Computed values

Task: estimate the r2SCAN result for Dy2Mo2O7 (space group Fd-3m).
Answer: V/N 12.3 Å³ per atom

Task: estimate the r2SCAN+rVV10 result for orthorhombic Sm4InSe2 (space group Cmcm).
Answer: V/N 28.6 Å³ per atom

In experiments on ZnAs2 (P21/c), the volume is 23.29 Å³/atom (diffraction).
Task: estimate the r2SCAN result for monoclinic ZnAs2.
Answer: V/N 23.2 Å³ per atom

Task: estimate the r2SCAN result for Ca2CuNiN2 (space group Pmmm).
Answer: V/N 14.9 Å³ per atom

Q: What does r2SCAN give for Mn2Ni (space group I4/mmm)?
A: The V/N is 13.1 Å³ per atom.

Task: estimate the r2SCAN result for tetragonal Mo3B2 (space group P4/mbm).
Answer: V/N 11.4 Å³ per atom

Q: What does r2SCAN give for ZrMnOs (space group Imma)?
A: The V/N is 16.3 Å³ per atom.

Task: estimate the r2SCAN result for Nb3N2 (space group Immm).
Answer: V/N 12.4 Å³ per atom

Task: estimate the r2SCAN+U result for rhombohedral Gd3CuO6 (space group R-3).
Answer: V/N 13.9 Å³ per atom

Q: What does r2SCAN give for tetragonal YCuSn2 (space group P4/nmm)?
A: The V/N is 22.4 Å³ per atom.

Q: What does r2SCAN give for tetragonal Sc4SiS3 (space group I4/mmm)?
A: The V/N is 18.4 Å³ per atom.

Q: What does r2SCAN give for TiMoB (space group Cmcm)?
A: The V/N is 12.2 Å³ per atom.

Q: What does r2SCAN+U give for monoclinic Bi5V2O12 (space group C2)?
A: The V/N is 14.2 Å³ per atom.

Measurements on LaAgNb2O7 (I41/acd) find a volume of 14.63 Å³/atom (diffraction).
Q: What does r2SCAN give for tetragonal LaAgNb2O7 (space group P4/mmm)?
A: The V/N is 16.7 Å³ per atom.

Q: What does r2SCAN give for triclinic Y4Zr3O12 (space group P1) (NM calculation)?
A: The V/N is 13.2 Å³ per atom.

Q: What does r2SCAN give for orthorhombic Zr3ZnO (space group Cmcm)?
A: The V/N is 16.9 Å³ per atom.